With PET-OMat-S (machine-learned potential), we obtain for TmCo2Ge2 (space group I4/mmm) a volume of 15.6 Å³/atom.
Calculations on VSn2Se6 (space group R-3) with rVV10 (remark: not the ground state; doubtful) yield a volume of 24.9 Å³/atom.
Calculations on RbAu3Se2 (space group P-3m1) with PET-OMat-S+D3(BJ) (machine-learned potential) (remark: doubtful: it relaxed to a cell whose proportions differ from the given one's by over 8%) yield a volume of 27.6 Å³/atom. In experiments on it, the volume is 28.17 Å³/atom (diffraction).
Calculations on SrReF6 (space group Fm-3m) with r²SCAN yield a volume of 20.8 Å³/atom.